At the PBE0 level, monoclinic NaNiO2 shows a mean atomic volume of 9.8 A^3/atom. Experimentally, it has a volume of 9.98 Å³/atom (diffraction).
According to revTPSS, rutile (TiO2) has a mean atomic volume of 10.5 A^3/atom. Measurements on it find a volume of 10.41 Å³/atom (diffraction).
At the optB88-vdW level, triclinic KAg2SbS3 [#2] shows a mean atomic volume of 24.9 A^3/atom. Experimentally, it has a volume of 24.70 Å³/atom (293 K, diffraction).
According to r²SCAN-L, CoF2 [P42/mnm] has a mean atomic volume of 11.7 A^3/atom. In the lab, CoF2 (P42/mnm) shows a volume of 11.68 Å³/atom (diffraction).
According to OFR2, orthorhombic SiSe2 has a mean atomic volume of 28.4 A^3/atom. Experimentally, it has a volume of 28.25 Å³/atom (diffraction).
At the AM05 level, orthorhombic cesium copper iodide (CsCu2I3) [#63] shows a mean atomic volume of 35.9 A^3/atom. Experiment gives it a volume of 35.30 Å³/atom (diffraction).
According to r²SCAN+rVV10, zircon TbVO4 has a mean atomic volume of 13.3 A^3/atom. As measured, it has a volume of 13.44 Å³/atom (diffraction).
At the MS2 level, RbClO3 [R3m] shows a mean atomic volume of 17.6 A^3/atom. In the lab, RbClO3 (R3m) shows a volume of 17.51 Å³/atom (diffraction).
At the revPBE level, orthorhombic LiEuPSe4 [#40] shows a mean atomic volume of 29.9 A^3/atom.
At the rVV10 level, CoGa3 [P42/mnm] shows a mean atomic volume of 16.3 A^3/atom. Measurements on it find a volume of 15.60 Å³/atom (diffraction).
At the PBE+D3 level, Mn3B4 [Immm] shows a mean atomic volume of 7.8 A^3/atom. In the lab, Mn3B4 (Immm) shows a volume of 8.24 Å³/atom (diffraction).
According to MACE-MPA-0 (a learned potential that was trained on PBE), at its own relaxed structure and not DFT's, rocksalt CsH has a mean atomic volume of 31.9 A^3/atom. When it is measured, the volume is 32.40 Å³/atom (diffraction).